Formula, Symmetry, Case, Functional, Remark, Theoretical band gap [eV], observed
LaCuIrGe2, I-4m2, -, r²SCAN+SOC, -, 0.0, -
Ga3B2NP4, No. 160, "(11-20) surface plane, 3.4 Å film", optPBE-vdW, -, 1.9, -
Cs2PbF6, No. 164, -, HSE06, -, 5.9, -
Ir2NiO6, P42/mnm, "(001) surface, 4.6 Å film", HSE12s, doubtful, 1.6, -
RhNiSi4, No. 166, "(11-20) surface plane, 3.9 Å film", HSE06, -, 0.0, -
Ni5Cu2, No. 12, -, r2SCAN, -, 0.0, -
Ba2SrSnO, No. 123, -, HSE06, -, 0.0, -
NiO2F, No. 20, "(110) surface plane, 11.9 Å film", HSE06, "doubtful: the cells may be in different spin or electronic states, so their differences needn't come from the stated change", 0.4, -
Nb2Mn3Al, P63/mmc, "(10-10) surface, 8.3 Å film", r2SCAN, doubtful, 0.0, -
MgMnP, P4/nmm, "(100) surface, 9.3 Å film", HSE06, -, 0.0, -
ScAl2, No. 194, "(10-10) surface plane, 9.2 Å film", HISS, -, 0.0, "bulk ScAl2 (C15 (Cu2Mg type), Fd-3m): band gap = 0 eV (a metal, no gap)"
NbMo2CrN2, No. 99, -, r2SCAN, doubtful, 0.0, -
Zr2Sn, No. 62, "(100) surface plane, 5.9 Å film", HSE06, -, 0.0, -
RaO (radium oxide), No. 194, "(11-20) surface plane, 15.5 Å film", HSE06, -, 1.9, -
Sb2AsTe2, C2/m, -, r²SCAN-L, -, 0.0, -
Sc3Ag3Te2Se4, No. 12, -, evGW0@PBEsol, -, 1.6, -
Ru4Co, R-3m, "(10-11) surface, 9.1 Å film", r2SCAN, -, 0.0, -
Ba2HgSb2, No. 36, "(100) surface plane, 9.7 Å film", HSE06, -, 1.3, -
Al2V2O7, C2/c, "(001) surface, 9.7 Å film", HSE06, -, 2.6, -
Ag3SiTe4, Pmn21, "(010) surface, 7.6 Å film", HSE06, -, 0.0, -
Zn2NBr, No. 33, "(100) surface plane, 6.2 Å film", vdW-DF-cx, -, 2.3, bulk Zn2NBr (Pna21): band gap = 3.28 eV
Pt2NiSi4, R-3m, "(11-20) surface, 7.5 Å film", PBEsol, -, 0.0, -
W6Ni7, R-3m, "(10-11) surface, 8.0 Å film", PBEsol, -, 0.0, -
KTlInTiCl6, No. 146, -, r2SCAN, -, 0.7, -